Within DFT (PBEsol), magnesium zinc nitride (Mg2ZnN2) (I4/mmm) is found to have a B_0 of 88 GPa.
Ca2Cl2Te4Y3 (P-3m1) was studied in r²SCAN+rVV10, where its B_0 equals 40 GPa.
Within r2SCAN meta-GGA, ordered Mg0.125Zn0.875O (P3m1) is found to have a B_0 of 147 GPa.
TiMo2Si6 (Fmmm) was studied in r2SCAN meta-GGA, where its B_0 equals 193 GPa.
tungsten manganese boride (WMn3B4) (Cmc2_1) was studied in r2SCAN meta-GGA, where its B_0 equals 237 GPa.
Within r2SCAN meta-GGA, magnesium mercury zinc antimonide (Mg2HgZnSb4) (Pc) is found to have a B_0 of 45 GPa.
ScZrTiB6 (P-6m2) was studied in r2SCAN meta-GGA, where its B_0 equals 231 GPa.
Hg2S8Si3 (P-4) was studied in r²SCAN+rVV10, where its B_0 equals 38 GPa.
silver scandium telluride (AgScTe2) (R-3m) was studied in r²SCAN+rVV10, where its B_0 equals 59 GPa.
Ag2MgSnS4 (I-42m) was studied in r2SCAN meta-GGA, where its B_0 equals 57 GPa.
SSe5 (P2/c) was studied in r2SCAN meta-GGA, where its B_0 equals 11 GPa.
Within r²SCAN+rVV10, defect chalcopyrite HgGa2Se4 (I-4) is found to have a B_0 of 41 GPa. In the lab, it shows a bulk modulus of 39 GPa (powder, high-pressure XRD to 13.2 GPa in methanol-ethanol).
LTT Nd2NiO4 was studied in r²SCAN+U, where its B_0 equals 147 GPa.
GdN2OTa (Pna2_1) was studied in r2SCAN meta-GGA, where its B_0 equals 213 GPa.
rubidium platinum sulfide (Rb4Pt3S5) (R3c) was studied in r2SCAN meta-GGA, where its B_0 equals 26 GPa.
barium nickel uranium oxide (Ba2NiUO6) (Fm-3m) was studied in r²SCAN+U, where its B_0 equals 125 GPa.